Computed values

We ran r2SCAN on zinc-blende GaSb (space group F-43m) (-3% biaxial strain in the (110) plane) (remark: without LO-TO splitting) and found that its ω<sub>max</sub>(Γ) is 240 cm⁻¹. Measurements on GaSb (F-43m) find a highest zone-centre phonon of 226 cm⁻¹ (by Raman scattering, on a bulk sample).
When AlNbO4 (space group I41md) is calculated with MACE-MPA-0 (machine-learned potential) (remark: without LO-TO splitting), the ω<sub>max</sub>(Γ) is 808 cm⁻¹.
We ran r2SCAN on AlGa<sub>3</sub>N<sub>2</sub>Sb<sub>2</sub> (space group R3m) (remark: without LO-TO splitting) and found that its ω<sub>max</sub>(Γ) is 690 cm⁻¹.
When AsBaO<sub>6</sub>Sb (space group P312) (at 16 GPa) is calculated with PBEsol (remark: without LO-TO splitting), the ω<sub>max</sub>(Γ) is 751 cm⁻¹.